We ran DFT-PBEsol on tetragonal Cs<sub>2</sub>NaLaCl<sub>6</sub> (P4/mmm, #123) (ordered P4/mmm structure with 33% unlike-atom pairs) and found that its energy relative to the Fm-3m order is 50.75 meV/atom.
We ran DFT-r2SCAN on cubic Ag<sub>2</sub>O (Pn-3m, #224) (remark: without LO-TO splitting) and found that its highest zone-center phonon is 550 cm⁻¹. Experiment gives it a highest zone-centre phonon of 540 cm⁻¹ (powder, 300 K, far-infrared absorption).
When trigonal In<sub>2</sub>Ga<sub>2</sub>S<sub>2</sub>TeSe (P31m, #157) is calculated with DFT-HSE06, the calculated band gap is 0.74 eV.
We ran optB88-vdW on 1T-TiTe<sub>2</sub> (P-3m1, #164) and found that its formation energy is -0.76 eV per atom. When it is measured, the formation enthalpy is -50.9 kcal/mol.
When tetragonal Sr<sub>2</sub>TiSnO<sub>6</sub> (I4/m, #87) (+0.5% isotropic strain within the (001) plane) is calculated with DFT-PBEsol, the lattice constant a is 5.613 Å, the lattice constant c is 8.002 Å, the density is 5.768 g/cm³, the mean distance to the nearest neighbour is 2.095 Å, the shortest distance from O to its first shell of neighbours is 1.950 Å and the longest distance from O to its first shell of neighbours is 2.060 Å.
When tetragonal Ni<sub>2</sub>TlSe<sub>2</sub> (I4/mmm, #139) is calculated with WC, the density of states within about 0.2 eV of the Fermi level is 0.977 states/eV per atom.
We ran DFT-PBE on a 2D sheet of Bi<sub>4</sub>SSe<sub>2</sub>Te<sub>3</sub> and found that its mean in-plane Young's modulus of the sheet is 58.76 N/m.
We ran GFN1-xTB (tight binding) on diamond cubic Sn and found that its bulk modulus is 59 GPa. As measured, Sn (Fd-3m) has a bulk modulus of 42.5 GPa (semiconducting form).
We ran DFT-PBEsol on tetragonal ordered In<sub>0.5</sub>Ga<sub>0.5</sub>Te (I4/mcm, #140) and found that its volume is 28.5 Å³ per atom.
We ran DFT-PBE on monoclinic In<sub>3</sub>GaAlP<sub>5</sub> (Cm, #8) and found that its formation energy is -0.33 eV per atom.
We ran PET-OMat-S (machine-learned potential) on trigonal Zr<sub>2</sub>VN<sub>3</sub> (P-3m1, #164) and found that its formation energy is -1.50 eV per atom.
We ran optB88-vdW on trigonal AuPdSn<sub>2</sub> (P3m1, #156) (remark: doubtful: it includes the strain energy of another functional's geometry) and found that its formation energy is -0.33 eV per atom.